Simulation summary

DFT (r2SCAN) gives Ga₅Rh₄Ru (R3̄m) a mass per unit volume of 10.61 g/cm³, an energy relative to the most stable decomposition products of 3 meV per atom, an E_coh per atom of 4.91 eV/atom and a DOS at the Fermi level of 0.20 per eV per atom. DFT-PBE gives SnGaIn₄Mg₂ (P4/mmm) a compression modulus of 40 GPa. DFT (r2SCAN) predicts that AcLiSe₂ (R3̄m) has a net spin moment of 0.00 μ_B/atom. DFT (r2SCAN) predicts that Al₃BC (P6₃/mmc) has a rigidity modulus of 141.3 GPa and a Young's modulus of 324 GPa. DFT (r2SCAN) gives BiReO₇Te (P2₁) a net spin moment of 0.00 μ_B/atom. DFT (r2SCAN) gives KNiO2 (I-42d) a net spin moment of 0.25 μ_B/atom. r²SCAN+U gives Rb2FeO4 (Pnma) a largest local moment of 1.43 μB, a net magnetization of 0.00 T and a FM stabilisation energy against the most favourable competing order of -0.5 meV per magnetic atom. DFT-PBE gives post-perovskite IrNaO₃ a formation energy per atom of -1.06 eV/atom. DFT (r2SCAN) predicts that CaCu5-type Co₅La has a volume of 14.8 A^3/atom. Measurements on Co5La (P6/mmm) find a volume of 14.96 Å³/atom (diffraction). r²SCAN0 gives BeMg₂F₆ (P3̄1m) a calculated lowest direct bandgap of 11.30 eV, a mass per unit volume of 3.48 g/cm³ and an energy relative to the most stable decomposition products of 218 meV per atom. hybrid DFT (HSE06) predicts that HgMg₂F₆ (P3̄1m) has a calculated lowest direct bandgap of 5.76 eV. DFT (r2SCAN) predicts that CdZn2MnS4 (P3m1) has a stabilization energy of the most stable spin configuration found, collinear or not, relative to the trial's own configuration of 14.3 meV per magnetic atom, a frozen-geometry noncollinear (NCL) energy gain of 12.9 meV per magnetic atom, a relative spin angle θ for the closest neighbors that are not collinear of 120 deg, a noncollinear (NCL) energy gain ΔE vs. the lowest collinear (CL) state of 12.0 meV per magnetic atom, a noncoplanar stabilization energy relative to the most stable coplanar or collinear spin configuration of 0.0 meV per magnetic atom and an energy of the FM state above the lowest magnetic order (collinear or noncollinear) of 120 meV per magnetic atom. HSE06+D3 predicts that BaLa2SBr4 (I4/mcm) has a calculated lowest direct bandgap of 0.35 eV and a mass per unit volume of 5.77 g/cm³. DFT (r2SCAN) predicts that UAlBa₂O₆ (Fm3̄m) has a net spin moment of 0.00 μ_B/atom. DFT (r2SCAN) predicts that Sr2TlIn (Fm-3m) (no spin) has a rigidity modulus of 21 GPa and a Young's modulus of 52 GPa. DFT (r2SCAN) gives SnMg₃ (Pm3̄m) a mass per unit volume of 3.60 g/cm³, an E_coh per atom of 2.24 eV/atom and a DOS at the Fermi level of 0.338 per eV per atom. r²SCAN+U predicts that WF₄ (tungsten(IV) fluoride) (Fmmm) has a formation energy per atom of -2.59 eV/atom. r²SCAN+rVV10 predicts that PdCs₂I₄ (I4/mmm) has a net spin moment of 0.00 μ_B/atom. r²SCAN+rVV10 gives Rb₂SiSeS₂ (C2/m) a volume of 30.5 A^3/atom. DFT (r2SCAN) gives NiUC₂ (P4/nmm) a mass per unit volume of 11.85 g/cm³, an energy relative to the most stable decomposition products of 20 meV per atom, an E_coh per atom of 6.54 eV/atom and a DOS at the Fermi level of 0.28 per eV per atom. r²SCAN+D3 predicts that I₂O₅ (iodic anhydride) (P1̄) has a net spin moment of 0.00 μ_B/atom. r²SCAN+U predicts that Ni₄Rb₁₁Te₃O₁₉ (P1) (remark: the magnetic order is undecided) has a net spin moment of 0.08 μ_B/atom. DFT (r2SCAN) predicts that Al₃InMn₄ (P4/mmm) has a largest local moment of 3.47 μB, a net magnetization of 0.00 T, a Fermi-level spin polarization magnitude of 0.0 % and a FM stabilisation energy against the most favourable competing order of -81 meV per magnetic atom. r²SCAN+D4 gives PH₄Cl (P4/nmm) a volume of 11.4 A^3/atom.